[GGA-PBEsol] tetragonal Al2AgTa (P4/mmm, tetragonal): calculated E_gap = 0.00 eV
[PET-OMat-S (machine-learned potential)] tetragonal Ga4NPSbAs (I-4, tetragonal): Voigt–Reuss–Hill shear modulus = 47.47 GPa, Hill Young's modulus E_H = 117.6 GPa, C11 = 123.0 GPa, C12 = 49.71 GPa, C13 = 54.39 GPa, C33 = 111.2 GPa
[GGA-PBEsol] tetragonal InCoSc2 (P4/mmm, tetragonal), -0.5% biaxial strain in the (100) plane: density of states within about 0.2 eV of the Fermi energy = 0.507 states/eV per atom, average electron speed at the Fermi level = 4.263 10⁵ m/s, spin polarization around the Fermi energy = 5.85 %, largest on-site spin moment = 0.789 μ_B
[r²SCAN+D3(BJ)] tetragonal YNbO4 (I41/a), -0.75% uniaxial strain along [001]: calculated E_gap = 4.35 eV [lab value: unstrained YNbO4 (C2/c): band gap = 4.4 eV (transmittance)]
[HSE] hexagonal AlTaB4 (P6/mmm, hexagonal): C33 = 452.8 GPa, C44 = 102.8 GPa, Hill-averaged Poisson ratio = 0.193, polycrystalline longitudinal sound velocity = 7.843 km/s, S-wave velocity of the polycrystalline material = 4.837 km/s, Debye characteristic temperature from elastic data = 770.4 K
[HSE] tetragonal Al2Pt4TiSc (P4/mmm, tetragonal), on the lattice of ScTiNi4Al2: lowest zone-center optical phonon frequency (negative if imaginary) = 32.81 cm^-1
[HSE] Li3Ti3Ir3SnSi2 (Imm2), +1.5% biaxial strain in the (100) plane: maximum distance from Si to its first-shell neighbors = 2.652 Å, strain along the (100) plane normal = -0.905 %
[DD-RSH-CAM] Cs2SeI4 (I4/mmm), +3% biaxial strain in the (001) plane, other dimensions held: calculated direct gap E_g,dir = 3.838 eV
[HSE] AlIn5As6 (P-31m): density of states within about 0.4 eV of the Fermi energy = 0.330 states/eV per atom, maximum phonon frequency at Γ (simulation cell) = 207.0 cm^-1, ΔH_mix relative to AlAs (P63/mmc) and InAs (P63/mmc) = 25.73 meV per atom
[DFT-LDA] ScIn2AlN4 (R-3m), +1.2% biaxial strain in the (0001) plane: elastic strain energy = 4.461 meV per atom, average in-plane stress (σ_xx + σ_yy)/2 (tensile > 0) = 5.593 GPa
[WC] MgY2Zn (Fm-3m) (remark: without LO-TO splitting): highest-frequency Γ mode without LO–TO splitting = 242 cm^-1
[r²SCAN] cubic TlAgCs2Cl6 (Fm-3m, cubic): average volume per atom = 29.8 Å3/atom
[r²SCAN] cubic ZnMg3O4 (Pm-3m, cubic): isotropic average of the lattice thermal conductivity tensor at 300 K = 25.32 W/(m K), average lattice thermal conductivity of the isotopically pure crystal at 300 K = 26.43 W/(m K)
[GGA-PBEsol] cubic SnIrNb (F-43m, cubic), +0.8% biaxial strain in the (001) plane: elastic strain energy = 1.877 meV per atom, average in-plane stress (σ_xx + σ_yy)/2 (tensile > 0) = 2.210 GPa
[vdW-DF2] monoclinic V2CaO6 (C2/m, monoclinic), +1% uniaxial strain along [001], other dimensions held: elastic strain energy = 0.198 meV per atom, uniaxial stress (+ tensile, − compressive) = 0.897 GPa
[GGA-PBEsol] orthorhombic CaCs2TeS (Ima2, orthorhombic): average volume per atom = 42.3 Å3/atom
[GGA-PBEsol] trigonal Ga3As2Sb (P31m, trigonal) (remark: without LO-TO splitting): highest-frequency Γ mode without LO–TO splitting = 265 cm^-1
[HSE] cubic HfRu4Si3 (Im-3m, cubic) (remark: doubtful: it includes the strain energy of another functional's geometry): formation energy from the elements = -0.89 eV per atom
[r²SCAN] TaMoW6 (Cmmm): average volume per atom = 16.1 Å3/atom
[HSE] orthorhombic TaVP2 (Imm2, orthorhombic) (remark: doubtful: it includes the strain energy of another functional's geometry): formation energy from the elements = -1.00 eV per atom
[GGA-PBEsol] monoclinic HfO2 (P21/c), at 4 GPa: incompressibility = 196 GPa [lab value: HfO2 (P21/c): bulk modulus = 195 GPa (X-ray diffraction under pressure)]
[r²SCAN] hexagonal YBa (P6_3/mmc, hexagonal): ρλ along the c-axis = 20.70 10⁻¹⁶ Ω m²
[DFT-LDA] tetragonal VYSe4 (I4_1/amd, tetragonal) (remark: doubtful: the gap is so narrow that the bands may be crossed or inverted): calculated E_gap = 0.11 eV
[MS-PBEl] cubic AlNiGe (F-43m, cubic), +0.8% uniaxial strain along [110]: calculated E_gap = 0.00 eV